First-principles data

We ran HSE06+D3(BJ) on a neutral Ta vacancy (next to 4 Se and 2 Te) in Ta2Mo2Se7Te in Pm (24-atom cell) and found that its density of states N(E) averaged over approximately E_F ± 0.4 eV is 0.333 states/eV per atom. We ran HSE on K2CaCdSb2 in P-4m2, tetragonal and found that its computed largest energy gap near the Fermi level is 1.312 eV and its computed gap between the highest occupied and lowest unoccupied levels is 1.312 eV. When K3BP2 in C2/c, monoclinic is calculated with HSE, the a-axis length is 9.401 angstrom, the unit-cell edge length b is 8.914 angstrom and the lattice constant c is 8.967 angstrom. In experiments on K3BP2 (C2/c), a = 9.362, b = 8.894, c = 9.013 Å (on the paper's own axes). We ran DFT-LDA on a two-dimensional (2D) nanosheet of SnPt3S4Se4 in Cm, monoclinic (layer number N = 1) (remark: doubtful: it includes the strain energy of another functional's geometry) and found that its E_form is -0.35 eV atom⁻¹. We ran BEEF-vdW on Se on the Te site (SeTe) (site 1 of 2) in Y8CuAs3Te4 in R-3m, rhombohedral (on 1 of 8 sublattice sites) and found that its computed gap between the highest occupied and lowest unoccupied levels is 0.000 eV. We ran GGA-PBEsol on a neutral vanadium vacancy (Vac_V) in V6IrAl in Pm-3, cubic (calculated in a cell of 32 atoms) and found that its density of states N(E) averaged over approximately E_F ± 0.4 eV is 0.981 states/eV per atom. When a two-dimensional (2D) nanosheet of CuP2BiSe6 in R-3, rhombohedral (2-layer-thick film) is calculated with HSE06+D3, the cleavage energy E_cl is 0.25 J m⁻². When a (101) slab of Ti5GeSb2 in I4/mcm, tetragonal (thickness t = 6.9 Å) is calculated with GGA-PBEsol, the surface energy γ is 1.72 J m⁻². When a (10-10) slab of Ti2Co3Ga in P-3m1, trigonal (thickness t = 7.1 Å) is calculated with r²SCAN (remark: doubtful), the density of states N(E) averaged over approximately E_F ± 0.2 eV is 0.520 states/eV per atom, the spin polarization near the Fermi level is 32.50 % and the largest atomic spin magnetic moment is 1.549 Bohr magnetons. We ran r²SCAN on the (110) surface of Y2CuGa in P4/mmm (4.9 Å film) and found that its surface energy γ is 1.14 J m⁻². We ran r²SCAN on Te on the S site (TeS) (site 2 of 2) in Y4AgSeS2 in P2/m, monoclinic (on 1 of 8 sublattice sites) and found that its substitution energy E_sub is 1.71 eV. When a neutral P antisite on the Ga site (PGa) (site 2 of 3) in InGa3P3As in R3m, rhombohedral (calculated in a cell of 32 atoms) is calculated with HSE (remark: doubtful: the step to a band edge, which was taken from another method's bands, may not hold here), the computed gap between the highest occupied and lowest unoccupied levels is 0.000 eV.